Compound & Symmetry & measured & Functional & Result \\
\hline
Ti3AlC2 & P63/mmc & a = 3.06, c = 18.66 Å (powder, X-ray diffraction) & r2SCAN+D3 & lattice constant a 3.054 Å; lattice constant c 18.522 Å \\
HoAu2 & I4/mmm & volume = 20.15 Å³/atom (diffraction) & HSE & volume 20.5 Å³ per atom \\
half-Heusler CoSnTi & - & - & r2SCAN+rVV10 & spin moment of Ti 0.00 μB; spin moment of Co 0.98 μB \\
O$_{13}$V$_{6}$ & C2/m & volume = 11.49 Å³/atom (diffraction) & r2SCAN+U & volume 11.4 Å³ per atom \\